Simulation summary

Within HSE06, sodium azide (Pnnm, No. 58) is found to have a volume per atom of 14.4 Å³/atom.

Within r²SCAN, ISbSr2 (R-3m, No. 166) is found to have a volume per atom of 40.3 Å³/atom.

Within r²SCAN, Al2CuGd (R-3m, No. 166) is found to have a volume per atom of 18.1 Å³/atom.

Within r2SCAN+rVV10, La3Cu3Sb4 (I-43d) is found to have a volume per atom of 23.8 Å³/atom.

B2Co4Hf3Ni (P4/mbm, No. 127) was studied in r²SCAN, where its volume per atom equals 12.3 Å³/atom.

Within r2SCAN+U, Cr2CsF6Rb (P4/m, No. 83) is found to have a volume per atom of 16.0 Å³/atom.

Within r2SCAN+rVV10, CsLu6SbS11 (Pm) is found to have a volume per atom of 25.0 Å³/atom.

Within PBE, Al2LiRu (Fm-3m, No. 225) is found to have a volume per atom of 13.7 Å³/atom.

CaN2Ti (P2/c, No. 13) was studied in r²SCAN, where its volume per atom equals 11.7 Å³/atom. In experiments on CaN2Ti (Pmmn), the volume is 13.41 Å³/atom (293 K, diffraction).

Within r²SCAN, B4C4SrTh (P4/m, No. 83) (without spin polarization) is found to have a volume per atom of 11.4 Å³/atom.

Cs3F6V (I4/m, No. 87) was studied in r2SCAN+rVV10, where its volume per atom equals 20.4 Å³/atom.

Within PBE, CuSnTi (P63mc, No. 186) is found to have a volume per atom of 17.1 Å³/atom.

K2O5SrW (P4/nmm, No. 129) was studied in r²SCAN, where its volume per atom equals 16.6 Å³/atom.

silver(I) hydrosulfide (P212121, No. 19) was studied in r²SCAN, where its volume per atom equals 18.4 Å³/atom.

Within r2SCAN+rVV10, ordered Rb0.2Li0.8Br (P21, No. 4) is found to have a volume per atom of 27.8 Å³/atom.

I10PtY6 (P-1, No. 2) was studied in r2SCAN+rVV10, where its volume per atom equals 36.9 Å³/atom.